Q: What does r2SCAN give for Ti13O15 [No. 223]?
A: The shear modulus is 116 GPa and the Young's modulus is 295 GPa.

Q: What does r2SCAN give for Mn2AlB [P-6m2]?
A: The net magnetic moment is 0.00 μB/atom.

Q: What does r2SCAN give for Sc3O [P6322]?
A: The bulk modulus is 92 GPa.

Q: What does r2SCAN give for NaV2O4F (0 0 1) [No. 59]?
A: The surface energy is 0.34 J/m2.

Task: estimate the r2SCAN result for Hf3Ge2B4 (0001) [No. 164].
Answer: surface energy 0.63 J/m2

Task: estimate the r²SCAN+rVV10 result for GdIn7TeSe19 (2 0 -1) [No. 4].
Answer: surface energy 0.13 J/m2

Task: estimate the r2SCAN result for tripotassium vanadate [No. 173].
Answer: volume 22.5 Å³/atom
In the lab, K3VO4 (I-42m) shows a volume of 17.82 Å³/atom (diffraction).

Task: estimate the r²SCAN+U result for Mg24Zn4V3MoO32 [No. 123] (remark: the magnetic order is undecided).
Answer: largest atomic moment 2.21 μB, magnetisation 0.02 T and lead of parallel spins over the best other order -62 meV per magnetic atom

Task: estimate the the study of a defect (r²SCAN, along one configuration coordinate) result for germanium substituting for arsenic in MgGa2SiAs4 [No. 121].
Answer: defect's Huang-Rhys factor 10.0 and room-temperature width of the acceptor's emission band 0.30 eV

Task: estimate the r2SCAN result for Pt8Al [No. 12].
Answer: formation energy -0.33 eV/atom

Task: estimate the r²SCAN+U result for Li3Mg5Ti14Si2O32 [No. 1].
Answer: calculated band gap 1.06 eV

Q: What does r2SCAN give for MgHf5N6 [C2/m]?
A: The bulk modulus is 261 GPa.

Task: estimate the r2SCAN result for Gd3Si2O6Cl5 [No. 12] (remark: the magnetic order is undecided).
Answer: net magnetic moment 0.00 μB/atom

Q: What does HSE06 give for Li6TaSb17O48 [C2/m]?
A: The volume is 11.1 Å³/atom.

Task: estimate the HSE06 result for vanadium(V) oxide [No. 11].
Answer: calculated band gap 3.19 eV
Measurements on V2O5 (Pmmn) find a band gap of 2.23 eV.

Task: estimate the HSE06 result for Li2Ag2Zn2GeSiO8 [P21].
Answer: formation energy -1.72 eV/atom